Within SOGGA, Ti4Cu (I4/m, no. 87) is found to have a density of states within about 0.2 eV of the Fermi energy of 1.479 states/eV per atom.
Within HSE06 hybrid DFT, CdGe2I6 (C2/m, no. 12) is found to have a theoretical minimum vertical band gap of 2.971 eV.
Within DFT (PBEsol), ordered Mg0.25Cd0.25Zn0.5S (P-42m, no. 111) (+2% biaxial (001) strain at constant perpendicular cell length) (remark: without LO-TO splitting) is found to have a highest optical phonon frequency at Γ of 330 cm^-1.
Within rVV10, TiSnPtS6 (R3, no. 146) (remark: without LO-TO splitting) is found to have a highest optical phonon frequency at Γ of 318 cm^-1.
Within MACE-MPA-0 (machine-learned potential), Ti2PtAg (P4/mmm) (remark: without LO-TO splitting) is found to have a highest optical phonon frequency at Γ of 226 cm^-1.
BiAlPAs (Cc, no. 9) was studied in HSE06 hybrid DFT, where its theoretical band gap Eg equals 0.86 eV.
Within r2SCAN meta-GGA, MgSi2O5 (Cmcm, no. 63) is found to have a crystal density of 3.513 g/cc, a mean NN distance of 1.731 Å, a cell length c of 9.616 Å and an average distance from the Si site to its 6 nearest neighbors of 1.877 Å.
TaV2 (I4/mmm, no. 139) (lattice parameters set to ZrV2 values) was studied in DFT (PBEsol) (remark: doubtful), where its intrinsic resistivity at 300 K equals 47.6 μΩ cm.
GeV2S4Se2 (P-3m1) was studied in rVV10+SOC, where its density of states within about 0.2 eV of the Fermi energy equals 0.351 states/eV per atom, its maximum site-projected spin moment equals 1.005 μB and its largest orbital moment magnitude on any atom equals 0.009 μB.
Within rVV10, MgSbO2F (P2_1/m, no. 11) (+1% uniaxial deformation along [001]) is found to have a mean atomic volume of 13.9 Å³ per atom.
As measured, MnTe (P63/mmc) has a volume of 25.25 Å³/atom (diffraction). Within DFT (PBEsol), MnTe (P4_2/mnm, no. 136) (remark: not the ground state) is found to have a mean atomic volume of 31.9 Å³ per atom.
Within PBEsol+DMFT, Zr2RuSi2 (Immm, no. 71) (+0.5% uniaxial deformation along [001]) is found to have a maximum long-time d-shell magnetic moment in the paramagnetic phase of 0.101 μB, a largest instantaneous d-shell magnetic moment of 1.473 μB and a mass enhancement m*/m of 1.046.